Simulation summary

A 2D sheet of monoclinic S6 Sn2 Ti1 [No. 12] (1L) was studied in LDA, where its calculated energy band gap equals 0.5 eV. orthorhombic sodium selenate [No. 70] was studied in PBE0@PBE, where its calculated energy band gap equals 6.0 eV. Within revPBE, a (10-10) film of Ni (about 9 Å thick) is found to have a calculated energy band gap of 0.0 eV. Within HSE06@PBE, Li2TaNbO6 [R3] is found to have a calculated energy band gap of 5.4 eV. A 2D sheet of rhombohedral Sb2 Se2 Te1 [No. 160] (2-layer-thick film) was studied in PBE, where its calculated energy band gap equals 0.4 eV. The (001) surface of TaSi2 [I4/mmm] (16.3 Å film) was studied in r2SCAN, where its calculated energy band gap equals 0.0 eV. In the lab, bulk TaSi2 (P6422) shows a band gap of 0 eV (a metal, no gap). Within HSE06, orthorhombic Mo1 Si6 W2 [No. 21] is found to have a calculated energy band gap of 0.4 eV. The (100) surface of BPS4 [I-4] (5.3 Å film) was studied in PBE0@PBE, where its calculated energy band gap equals 4.1 eV. Measurements on bulk BPS4 (alloy, Ibam) find a band gap of 3.3 eV (UV-vis-NIR spectroscopy). Within PBEsol, a (110)-oriented cubic zirconium nitride fluoride surface [No. 216] (5.5 Å slab) is found to have a calculated energy band gap of 2.5 eV. zinc-blende gallium antimonide was studied in HSE06, where its calculated energy band gap equals 0.7 eV. In experiments on it, the band gap is 0.81 eV (zinc blende, 0 K, low-temperature photoluminescence). trigonal Bi2 Mn1 V1 [No. 164] was studied in PBE, where its calculated energy band gap equals 0.0 eV. Within LDA, SrPd2Ge2 [I4/mmm] is found to have a calculated energy band gap of 0.0 eV. In the lab, SrPd2Ge2 (I4/mmm) shows a band gap of 0 eV (a metal, no gap). a (11-20)-oriented trigonal C1 Si3 surface [No. 156] (8.5 Å slab) was studied in PBEsol, where its calculated energy band gap equals 0.0 eV. Within PBE0@PBE, a (10-10)-oriented trigonal Cd1 Mg3 Te6 Zn2 surface [No. 157] (20.1 Å slab) is found to have a calculated energy band gap of 3.1 eV. Within HSEsol, a (11-20)-oriented CuPt-ordered InGaAs2 surface (8.4 Å slab) is found to have a calculated energy band gap of 1.5 eV. In the lab, Ga0.5In0.5As (alloy) shows a band gap of 0.8 eV (polycrystal, 100 K, direct, n = 5e16 to 2.5e18 cm-3, photoconductivity). Within HSEsol, a (11-20)-oriented trigonal Al2 N1 P1 surface [No. 156] (3.5 Å slab) is found to have a calculated energy band gap of 3.6 eV. Within HSE06, triclinic Al1 Ga4 In2 O12 Sc1 [No. 1] is found to have a calculated energy band gap of 4.2 eV. Within GW (G₀W₀@PBEsol), orthorhombic Mo3 S8 W1 [No. 25] is found to have a calculated energy band gap of 1.3 eV. Ga4As3P [P-43m] was studied in SCAN, where its calculated energy band gap equals 1.0 eV. Experiment gives Ga4As3P (alloy, F-43m) a band gap of 1.72 eV (film, photoluminescence). a (11-20)-oriented trigonal Ge2 Si1 surface [No. 156] (slab thickness 4.0 Å, H-passivated) was studied in HSE06@PBE, where its calculated energy band gap equals 2.8 eV. double perovskite Ba2ZnMoO6 was studied in PBEsol0, where its calculated energy band gap equals 4.3 eV. a (100)-oriented monoclinic As2 Au1 Co1 S2 surface [No. 4] (11.8 Å slab) was studied in PBEsol, where its calculated energy band gap equals 0.0 eV. Within WC, Pd2GeSi [Pmc21] is found to have a calculated energy band gap of 0.0 eV. A film, in (100) orientation, of Al2 Cl3 Ga2 P3 (~10 Å thick, indexed on the ordered crystal's axes, outermost P replaced by As) was studied in LDA, where its calculated energy band gap equals 1.2 eV. The (11-20) surface of MgHgZnTe3 [P3m1] (6.7 Å film) was studied in HSE06, where its calculated energy band gap equals 2.3 eV. Within HSE06@PBE, a (110)-oriented chalcopyrite silver gallium sulfide surface [No. 122] (4.1 Å slab) is found to have a calculated energy band gap of 3.6 eV. Measurements on bulk AgGaS2 (I-42d) find a band gap of 2.56 eV. A 2D sheet of Cl4 Pb1 Sn1 was studied in PBE, where its calculated energy band gap equals 2.5 eV. rhombohedral Pb2 S1 Te1 [No. 166] was studied in PBE, where its calculated energy band gap equals 0.6 eV. Within PBE0@PBE, the (010) surface of YTaO4 [P2/c] (10.7 Å film) is found to have a calculated energy band gap of 6.9 eV. When bulk YTaO4 (P2/c) is measured, the band gap is 5.1 eV (powder, absorption edge and luminescence excitation). A film, in (010) orientation, of disilicon dinitride oxide (ca. 8 Å thick, outermost nitrogen exchanged for phosphorus) was studied in HSE06@PBE, where its calculated energy band gap equals 2.4 eV. MgZnSe2 [P-4m2] was studied in HSE06@PBE, where its calculated energy band gap equals 2.6 eV. Within r2SCAN, orthorhombic B4 Hf1 Ti1 [No. 71] is found to have a calculated energy band gap of 0.0 eV.